First-principles data

## α-GeTe (R3m)
HSE06 results
calculated direct gap Eg^dir: 1.09 eV
calculated fundamental gap including spin–orbit effects: 0.61 eV
observed: optical gap = 0.8 eV (crystalline, approximate absorption edge, probably Burstein-shifted above the true gap)

## Ruddlesden-Popper Sr2ZrO4 (I4/mmm)
r2SCAN results
calculated direct gap Eg^dir: 3.90 eV

## B4Ba4CaMnO28Si8 (Fmm2)
PBE0 results
calculated direct gap Eg^dir: 6.06 eV
density ρ: 3.71 g/cm^3
energy relative to competing phases: -4 meV per atom

## HO4PSn (P21/c)
HSE06 results
calculated direct gap Eg^dir: 4.45 eV

## AlAsO4 (P3121)
HSE06 results
calculated direct gap Eg^dir: 6.34 eV
calculated fundamental gap including spin–orbit effects: 6.28 eV

## Cd2O7P2 (C2/m)
HSE06 results
calculated direct gap Eg^dir: 5.55 eV

## CsTbZnSe3 (Cmcm)
HSE06 results
remark: 4f levels left out
calculated direct gap Eg^dir: 3.06 eV
calculated fundamental gap including spin–orbit effects: 2.88 eV

## breathing pyrochlore Cr4InLiS8
HSE06 results
calculated direct gap Eg^dir: 1.84 eV

## LaCd3As3 (Ama2)
HSE06 results
calculated direct gap Eg^dir: 0.96 eV

## lorandite (AsS2Tl)
HSE06 results
calculated direct gap Eg^dir: 2.39 eV
calculated fundamental gap including spin–orbit effects: 2.10 eV
observed: band gap = 1.8 eV (lorandite), band gap = 2.25 eV (lorandite, single crystal, polarized optical spectroscopy)

## Ca2O4Sn (Fd-3m)
HSE06 results
calculated direct gap Eg^dir: 3.84 eV
density ρ: 4.36 g/cm^3
energy relative to competing phases: 108 meV per atom
observed: Ca2O4Sn (Pbam): band gap = 5.05 eV

## Ca2DyO6Ru (C2/m)
HSE06 results
remark: 4f levels left out
calculated direct gap Eg^dir: 2.58 eV

## F6SnZr (P2/c)
HSE06 results
calculated direct gap Eg^dir: 5.03 eV

## AlBaGaSe4 (P4/nbm)
HSE06 results
calculated direct gap Eg^dir: 3.20 eV

## Cl3HgTl (Pnma)
HSE06+D3 results
calculated direct gap Eg^dir: 3.76 eV
calculated fundamental gap including spin–orbit effects: 3.72 eV
density ρ: 6.12 g/cm^3
energy relative to competing phases: -15 meV per atom
observed: band gap = 2.74 eV (single crystal, 292 K, optical absorption edge)

## CaO3Si (Imma)
HSE06 results
calculated direct gap Eg^dir: 6.04 eV
density ρ: 4.25 g/cm^3
energy relative to competing phases: 225 meV per atom
observed: CaO3Si (wollastonite 1A, P-1): density = 2.9 g/cm³ (X-ray density)

## MgZnS2 (P-4m2)
HSE06 results
calculated direct gap Eg^dir: 3.82 eV

## KZn4P3 (R-3m)
HSE06 results
calculated direct gap Eg^dir: 1.42 eV

## Li2Gd2Sb2Se9 (Pbam)
HSE06 results
calculated direct gap Eg^dir: 1.03 eV

## ordered CdSn0.5Si0.5As2 (I-4)
r²SCAN+rVV10 results
calculated direct gap Eg^dir: 0.58 eV

## NaO8V3 (P21/m)
HSE06 results
calculated direct gap Eg^dir: 3.36 eV

## stannite Cu2SiTe4Zn (I-42m)
HSE06 results
calculated direct gap Eg^dir: 1.11 eV
calculated fundamental gap including spin–orbit effects: 0.80 eV
observed: band gap = 1.47 eV (tetragonal), band gap = 1.47 eV (stannite, 300 K, direct)

## CuInSnS4 (P4122)
HSE06 results
calculated direct gap Eg^dir: 1.91 eV
calculated fundamental gap including spin–orbit effects: 1.74 eV
observed: CuInSnS4 (I-4): band gap = 1.4 eV (nanostructure, UV-vis absorption); CuInSnS4 (alloy, Fd-3m): band gap = 1.52 eV (UV-vis-NIR spectroscopy)

## BaSeF6 (R-3m)
HSE06 results
calculated direct gap Eg^dir: 5.55 eV
calculated fundamental gap including spin–orbit effects: 5.35 eV

## NiO8Te3Zn (C2)
HSE06 results
calculated direct gap Eg^dir: 4.42 eV
calculated fundamental gap including spin–orbit effects: 4.32 eV

## Ca3Se4Sn (Cmmm)
HSE06 results
calculated direct gap Eg^dir: 2.42 eV
calculated fundamental gap including spin–orbit effects: 2.38 eV

## BiZnO3 (R3)
HSE06 results
calculated direct gap Eg^dir: 2.28 eV

## Mg2GeO4 (Pnma)
HSE06 results
calculated direct gap Eg^dir: 5.50 eV
calculated fundamental gap including spin–orbit effects: 5.50 eV
density ρ: 4.03 g/cm^3
energy relative to competing phases: 12 meV per atom
observed: density = 4.029 g/cm³ (olivine, single crystal, 298 K); Mg2GeO4 (spinel, Fd-3m): optical gap = 5.1 eV (film, spectroscopic ellipsometry)

## AgCa12O32V7 (P1)
HSE06 results
calculated direct gap Eg^dir: 2.32 eV

## F3Y (P-3c1)
HSE06 results
calculated direct gap Eg^dir: 10.02 eV
calculated fundamental gap including spin–orbit effects: 10.01 eV

## kesterite Ag2SnTe4Zn
HSE06+D3 results
calculated direct gap Eg^dir: 1.01 eV
calculated fundamental gap including spin–orbit effects: 0.78 eV
density ρ: 6.17 g/cm^3
energy relative to competing phases: 42 meV per atom

## Cd2BeO3 (Cmc21)
HSE06 results
calculated direct gap Eg^dir: 2.41 eV
calculated fundamental gap including spin–orbit effects: 2.19 eV
density ρ: 6.47 g/cm^3
energy relative to competing phases: 60 meV per atom